DFT results

ZnAgPd₂ [Fm-3m] | DFT (LDA) | DOS within ~0.2 eV of EF: 0.185 states/eV per atom | mean carrier speed at the Fermi energy: 9.600 10⁵ m/s
n = 3 Ruddlesden–Popper Ti₃Sr₄O₁₀, (110)-plane biaxial strain: +0.8% | DFT-PBEsol (remark: without LO-TO splitting) | highest phonon wavenumber at q = 0 (without LO–TO splitting): 709 1/cm
GaInAl₂AsSb₃ [Amm2], using the Al₂InGaPSb₃ cell parameters | PET-MAD-S 1.6 (machine-learned potential) (remark: without LO-TO splitting) | highest phonon wavenumber at q = 0 (without LO–TO splitting): 335 1/cm
Nb₂Si [P6₃/mmc], using the Hf₂Si cell parameters | DFT-r2SCAN | ρλ along the c-axis: 13.47 10⁻¹⁶ Ω m²
Bi₂Mg₄AsPO₁₂ [Amm2] | DFT-r2SCAN | enthalpy of formation: -2.28 eV atom⁻¹
H₄NF [P6₃mc], pressure: 6 GPa | MS1 | atomic volume: 8.1 Å³ per atom; vs observed: H4NF (P63mc) at ambient pressure: volume = 10.17 Å³/atom (diffraction)
hcp cadmium | DFT-PBEsol (remark: doubtful: it relaxed to a cell whose proportions differ from the given one's by over 8%) | ρ(300 K): 8.3 μΩ-cm; vs observed: resistivity = 7.4 μΩ cm (hcp)
BeInAlTeSe3 [P1] | DFT-r2SCAN | theoretical E_gap: 1.70 eV
Al₂GaP₃ [Immm] | DFT (LDA) | atomic volume: 15.9 Å³ per atom
PdCsO₆Cl [P312] | MACE-MPA-0+D3(BJ) (machine-learned potential) | elastic modulus C44: 6.06 GPa | νH: 0.370 | isotropic aggregate VP: 3.965 km s⁻¹ | polycrystalline transverse sound velocity: 1.803 km s⁻¹ | Debye temperature (elastic): 239.9 K
In4As3Sb [P-4m2] | GFN1-xTB (tight binding) | atomic volume: 29.7 Å³ per atom
Na2CdSnSe4 [I-4] | DSH | theoretical E_gap: 3.05 eV